compound	symmetry	system	functional	remark	result	experiment
Cd6Zn2Se5Te3	P3m1	-	Stillinger-Weber (force field)	-	elastic stiffness constant C44 22.66 GPa; VRH Poisson's ratio 0.290; isotropic aggregate V_P 3.820 km/s; speed of sound (shear waves, polycrystal) 2.077 km/s; Debye temperature from elastic wave velocities 225.8 K	-
Na2AgAuSe2	P-6m2	-	PET-OMat-S (machine-learned potential)	-	elastic stiffness constant C44 7.28 GPa; VRH Poisson's ratio 0.350; isotropic aggregate V_P 2.887 km/s; speed of sound (shear waves, polycrystal) 1.387 km/s; Debye temperature from elastic wave velocities 161.6 K	-
NaLiZrF6	P312	-	PET-OMat-S (machine-learned potential)	-	elastic stiffness constant C44 28.93 GPa; VRH Poisson's ratio 0.281; isotropic aggregate V_P 4.973 km/s; speed of sound (shear waves, polycrystal) 2.747 km/s; Debye temperature from elastic wave velocities 387.5 K	-
CuAsN2	I-42d	-	PBEsol+D3	-	elastic stiffness constant C44 77.02 GPa; VRH Poisson's ratio 0.340; isotropic aggregate V_P 6.216 km/s; speed of sound (shear waves, polycrystal) 3.060 km/s; Debye temperature from elastic wave velocities 458.1 K	-
BaAlSiF	P4/nmm	-	PET-MAD-S 1.6 (machine-learned potential)	-	elastic stiffness constant C44 36.75 GPa; VRH Poisson's ratio 0.245; isotropic aggregate V_P 4.863 km/s; speed of sound (shear waves, polycrystal) 2.824 km/s; Debye temperature from elastic wave velocities 334.3 K	-
La2AgPb	Fm-3m	-	SG4	-	elastic stiffness constant C44 23.81 GPa; VRH Poisson's ratio 0.378; isotropic aggregate V_P 2.978 km/s; speed of sound (shear waves, polycrystal) 1.321 km/s; Debye temperature from elastic wave velocities 144.8 K	-
MgMn3SSe3	P3m1	-	GGA-PBEsol	-	elastic stiffness constant C44 11.28 GPa; highest spin magnetic moment among all atomic sites 4.360 μB; VRH Poisson's ratio 0.391; isotropic aggregate V_P 4.218 km/s; speed of sound (shear waves, polycrystal) 1.788 km/s; Debye temperature from elastic wave velocities 208.0 K	-
Ti4CdSb	P-6m2	-	SevenNet-l3i5 (machine-learned potential)	-	elastic stiffness constant C44 17.21 GPa; VRH Poisson's ratio 0.394; isotropic aggregate V_P 4.891 km/s; speed of sound (shear waves, polycrystal) 2.045 km/s; Debye temperature from elastic wave velocities 263.3 K	-
Zn2Hg2SSe3	P3m1	on the lattice of Cd2Hg2SSe3	GGA-PBEsol	-	elastic stiffness constant C44 18.04 GPa; VRH Poisson's ratio 0.249; isotropic aggregate V_P 3.142 km/s; speed of sound (shear waves, polycrystal) 1.815 km/s; Debye temperature from elastic wave velocities 198.2 K	-
UPS	I4/mmm	-	MACE-MPA-0 (machine-learned potential)	-	elastic stiffness constant C44 70.35 GPa; VRH Poisson's ratio 0.253; isotropic aggregate V_P 4.852 km/s; speed of sound (shear waves, polycrystal) 2.790 km/s; Debye temperature from elastic wave velocities 349.2 K	UPS (P4/nmm): Debye temperature 267 K (single crystal, calorimetric, low-temperature heat capacity)
Ti6MoFe	I4/mmm	-	PET-OMat-S (machine-learned potential)	-	elastic stiffness constant C44 30.56 GPa; VRH Poisson's ratio 0.364; isotropic aggregate V_P 5.469 km/s; speed of sound (shear waves, polycrystal) 2.525 km/s; Debye temperature from elastic wave velocities 336.9 K	-
MgIr8	I4/mmm	-	MACE-MPA-0 (machine-learned potential)	-	elastic stiffness constant C44 199.6 GPa; VRH Poisson's ratio 0.284; isotropic aggregate V_P 5.350 km/s; speed of sound (shear waves, polycrystal) 2.938 km/s; Debye temperature from elastic wave velocities 400.0 K	-
Y2Ta2Rh3	R-3m	-	MACE-MPA-0 (machine-learned potential)	-	elastic stiffness constant C44 34.94 GPa; VRH Poisson's ratio 0.304; isotropic aggregate V_P 3.521 km/s; speed of sound (shear waves, polycrystal) 1.867 km/s; Debye temperature from elastic wave velocities 223.5 K	-
CdHgSe2	I-42d	-	GGA-PBEsol	-	elastic stiffness constant C44 22.05 GPa; VRH Poisson's ratio 0.370; isotropic aggregate V_P 3.233 km/s; speed of sound (shear waves, polycrystal) 1.466 km/s; Debye temperature from elastic wave velocities 160.9 K	-
Mg2Pt9Ru	P4/mmm	-	PET-OMat-S (machine-learned potential)	-	elastic stiffness constant C44 96.51 GPa; VRH Poisson's ratio 0.323; isotropic aggregate V_P 4.195 km/s; speed of sound (shear waves, polycrystal) 2.143 km/s; Debye temperature from elastic wave velocities 287.4 K	-
Sn3S5Te	P31m	-	PET-MAD-S 1.6+D3(BJ) (machine-learned potential)	-	elastic stiffness constant C44 8.09 GPa; VRH Poisson's ratio 0.263	-
Cs2SnCl2At2	I4/mmm	-	PET-MAD-S 1.6 (machine-learned potential)	-	elastic stiffness constant C44 5.61 GPa; VRH Poisson's ratio 0.253	-
Nb2Co3Cu	R-3m	-	SevenNet-0 (machine-learned potential)	-	elastic stiffness constant C44 43.87 GPa; VRH Poisson's ratio 0.379; isotropic aggregate V_P 5.572 km/s; speed of sound (shear waves, polycrystal) 2.460 km/s; Debye temperature from elastic wave velocities 352.0 K	-
NpPd2Si2	I4/mmm	-	MACE-MPA-0 (machine-learned potential)	not the ground state	elastic stiffness constant C44 64.93 GPa; VRH Poisson's ratio 0.330; isotropic aggregate V_P 4.532 km/s; speed of sound (shear waves, polycrystal) 2.283 km/s; Debye temperature from elastic wave velocities 295.3 K	-
TaTiIr6	P-6m2	-	MACE-MPA-0 (machine-learned potential)	-	elastic stiffness constant C44 121.5 GPa; VRH Poisson's ratio 0.304; isotropic aggregate V_P 5.338 km/s; speed of sound (shear waves, polycrystal) 2.830 km/s; Debye temperature from elastic wave velocities 383.7 K	-
Ge13C3	R3m	-	PET-MAD-S 1.6 (machine-learned potential)	-	elastic stiffness constant C44 42.87 GPa; VRH Poisson's ratio 0.256; hardness (Vickers, empirical estimate) 7.648 GPa; isotropic aggregate V_P 5.296 km/s; speed of sound (shear waves, polycrystal) 3.034 km/s; Debye temperature from elastic wave velocities 379.5 K	-
L12 TiIr3	-	P = 2 GPa	HISS+SOC	-	elastic stiffness constant C44 290.1 GPa; VRH Poisson's ratio 0.241; isotropic aggregate V_P 5.935 km/s; speed of sound (shear waves, polycrystal) 3.467 km/s; Debye temperature from elastic wave velocities 476.3 K	-
CsRbCd2SbP	P-3m1	-	PET-OMat-S (machine-learned potential)	-	elastic stiffness constant C44 9.23 GPa; VRH Poisson's ratio 0.234; isotropic aggregate V_P 3.021 km/s; speed of sound (shear waves, polycrystal) 1.780 km/s; Debye temperature from elastic wave velocities 176.3 K	-
MnCN2	P63/mmc	-	r²SCAN	not the ground state	elastic stiffness constant C44 10.67 GPa; highest spin magnetic moment among all atomic sites 4.413 μB; VRH Poisson's ratio 0.372	-